DFT results

At the PET-MAD-S 1.6 (machine-learned potential) level, VLi$_2$RbO$_4$ [I$\bar{4}$2m] shows an elastic constant C44 of 15.20 GPa, a Poisson's ratio (Hill average) of 0.325, a longitudinal speed of sound in a polycrystal of 5.028 km/s, a transverse speed of sound in a polycrystal of 2.558 km/s and an elastic Debye temperature of 359.9 K. According to SevenNet-0 (machine-learned potential), Cu3Au-type PtCu$_3$ ((001)-plane biaxial strain: +2.4%) (remark: without LO-TO splitting) has a highest zone-center phonon of 214 cm-1. According to LDA, MgTlInZnF$_6$ [F$\bar{4}$3m, cubic] has an energy of mixing from MgTl2ZnF6 and MgIn2ZnF6 in the Fm-3m structure of -0.230 meV/atom. According to r²SCAN, titanium vanadium tantalum carbide (TiVTaC$_3$) [Imm2, orthorhombic] has a volume of 10 Å³/atom. According to HSE, hafnium zinc nitride (Hf$_2$ZnN) [R$\bar{3}$m, rhombohedral] ((0001)-plane biaxial strain: -1.2%) (remark: without LO-TO splitting) has a highest zone-center phonon of 556 cm-1. At the GGA-PBEsol level, InAu2Al [P4/mmm] (remark: doubtful: the cell is unstable against strain in DFT) shows an elastic constant C11 of 129.0 GPa, an elastic constant C12 of 80.85 GPa, an elastic constant C13 of 103.0 GPa, an elastic constant C33 of 124.0 GPa and an elastic constant C44 of -20.21 GPa. According to r²SCAN, vanadium palladium silicide (VPdSi) [P6$_3$/mmc, hexagonal] has a magnetic moment of 0.8 μB/atom. According to HSE, Na2Te5 [C2/m] has a calculated band gap of 0.5 eV. At the r²SCAN level, LaLu$_3$Se$_4$F$_4$ [Imm2, orthorhombic] shows an electron effective mass of 0.39 m_e. According to PET-OMat-S (machine-learned potential), Cr2Ir [Cmcm] (+3.38% shear strain between [100] and [010]) (remark: without LO-TO splitting) has a highest zone-center phonon of 270 cm-1. At the rVV10 level, cadmium indium aluminum sulfide (Cd$_3$InAlS$_6$) [R3m, rhombohedral] (lattice parameters set to Zn$_3$InAlS$_6$ values) (remark: without LO-TO splitting) shows a highest zone-center phonon of 412 cm-1. According to GGA-PBEsol, scandium aluminum oxide (ScAlO$_3$) [P2$_1$/m, monoclinic] ((100)-plane biaxial strain: -1.5%) has a volume of 12 Å³/atom. Measurements on unstrained ScAlO3 (Pnma) find a volume of 9.30 Å³/atom (293 K, diffraction). According to HSE, ruthenium silicide (Ru$_3$Si) [P4/mmm, tetragonal] has a volume of 13 Å³/atom. At the LDA level, intermetallic Mg$_2$Sc$_2$Ni [I4/mmm, tetragonal] ((001)-plane biaxial strain: -1%) shows a volume of 19 Å³/atom. According to HISS, intermetallic Zr$_4$Al [I4/m, tetragonal] has a volume of 22 Å³/atom. At the GGA-PBEsol level, scandium silver chromium oxide (ScAgCr$_2$O$_8$) [I$\bar{4}$m2, tetragonal] (remark: doubtful) shows a mean electronic relative permittivity of 6.578 and a long-wavelength refractive index (mean over directions) of 2.565. According to r²SCAN, Rb$_2$SeO$_2$F$_4$ [I4/mmm, tetragonal] has a volume of 17 Å³/atom. According to r²SCAN, barium strontium calcium selenide (Ba$_2$SrCaSe$_4$) [P2/m, monoclinic] has a hole mass (harmonic mean over directions) of 0.534 m_e. At the r²SCAN level, potassium tantalum oxide (KTaO$_3$) [Pm$\bar{3}$m, cubic] (initial space group: Pm-3m) shows a volume of 13 Å³/atom. Experiment gives it a volume of 12.69 Å³/atom (298 K, diffraction). According to MACE-MPA-0 (machine-learned potential), Al$_5$P$_2$As$_3$ [I$\bar{4}$m2, tetragonal] has a bulk modulus of 89 GPa. At the r²SCAN level, Cd$_5$S$_4$Se [R3m, rhombohedral] shows a lowest optical phonon at the zone centre (negative if imaginary) of 26.37 cm⁻¹. At the GGA-PBEsol level, Ta2V2CN [Imm2] (remark: without LO-TO splitting) shows a highest zone-center phonon of 759 cm-1. At the HSE level, YSF [P4/nmm, tetragonal] shows a calculated smallest direct gap of 3.207 eV. At the rVV10 level, aluminum gallium telluride (Al$_5$GaTe$_6$) [Cm, monoclinic] shows a volume of 32 Å³/atom.